optB86b-vdW run on FLuO (R-3m) finished: volume per atom = 13.9 Å³ per atom
vdW-DF3-opt2 run on F3K (I4/mcm) finished: volume per atom = 15.6 Å³ per atom
r²SCAN run on Li6PCl3 (P3m1) finished: volume per atom = 18.8 Å³ per atom
r²SCAN run on BrN3Rb2 (I4/mcm) finished: volume per atom = 24.1 Å³ per atom
r²SCAN run on Pd3Sb (I4/mmm) finished: volume per atom = 16.4 Å³ per atom
r²SCAN run on AuF4Rb (I4/mcm) finished: volume per atom = 19.0 Å³ per atom; vs experiment: volume 18.86 Å³/atom (diffraction)
PBEsol run on AuGa4Mg (I4/mcm) finished: volume per atom = 18.2 Å³ per atom
r²SCAN+rVV10 run on Bi2MoO6 (Aea2) finished: volume per atom = 13.7 Å³ per atom; vs experiment: Bi2MoO6 (Pca21): volume 13.64 Å³/atom (diffraction)
r²SCAN run on BLaMgO4 (P21/c) finished: volume per atom = 12.7 Å³ per atom
r²SCAN run on CuNb6Pt (Pm-3) finished: volume per atom = 17.0 Å³ per atom
r²SCAN+D3 run on F13KSb4 (I4/m) finished: volume per atom = 15.5 Å³ per atom; vs experiment: volume 16.42 Å³/atom (diffraction)
r²SCAN+rVV10 run on I2Te (C2/m) finished: volume per atom = 39.7 Å³ per atom
rev-vdW-DF2 run on K2NiF4-type F4K2Mg finished: volume per atom = 14.9 Å³ per atom
r²SCAN+rVV10 run on CsH2Na (P4/nmm) finished: volume per atom = 21.9 Å³ per atom
r²SCAN run on AuB4Hf2Ta (P-6m2) finished: volume per atom = 12.0 Å³ per atom
r²SCAN+rVV10 run on Ca7Hg5O6Br12 (Pm) finished: volume per atom = 24.7 Å³ per atom
r²SCAN+rVV10 run on BaCdSe2 (P3m1) finished: volume per atom = 32.8 Å³ per atom
r²SCAN run on CuS2Y (C2/m) finished: volume per atom = 23.1 Å³ per atom; vs experiment: CuS2Y (Pnma): volume 21.06 Å³/atom (diffraction)
r²SCAN run on CaN2Ni (Amm2) finished: volume per atom = 11.7 Å³ per atom
optB86b-vdW run on BiCH3Cl2 (Cm) finished: volume per atom = 19.3 Å³ per atom
PBE0 run on O5V2 (P4/n) finished: volume per atom = 13.9 Å³ per atom; vs experiment: O5V2 (Pmmn): volume 12.65 Å³/atom (diffraction)
r²SCAN run on CPbY3 (Pm-3m) finished: volume per atom = 23.6 Å³ per atom
r²SCAN run on Li2SeO4·H2O (P1) finished: volume per atom = 11.1 Å³ per atom; vs experiment: Li2H2SeO5 (P21): volume 11.30 Å³/atom (293 K, diffraction)
r²SCAN run on InSn4 (Cmmm) finished: volume per atom = 27.3 Å³ per atom
r²SCAN+rVV10 run on NbPb4Se2 (P3m1) finished: volume per atom = 26.9 Å³ per atom
r²SCAN run on CsInO2 (P63/mmc) finished: volume per atom = 17.0 Å³ per atom
PBEsol run on In2MoS2 (P3m1) finished: volume per atom = 20.9 Å³ per atom
r²SCAN+rVV10 run on MgSe4SiTl2 (I-42m) finished: volume per atom = 26.2 Å³ per atom
r²SCAN+rVV10 run on K2MoSe4 (Pnma) finished: volume per atom = 30.8 Å³ per atom
r²SCAN+rVV10 run on TlSe-type InGaSe2 (I4/mcm) finished: volume per atom = 25.2 Å³ per atom
r²SCAN run on Li2Se (P4/nmm) finished: volume per atom = 17.0 Å³ per atom; vs experiment: Li2Se (Fm-3m): volume 18.05 Å³/atom (diffraction)
rev-vdW-DF2 run on SSb2Se2 (R-3m) finished: volume per atom = 26.1 Å³ per atom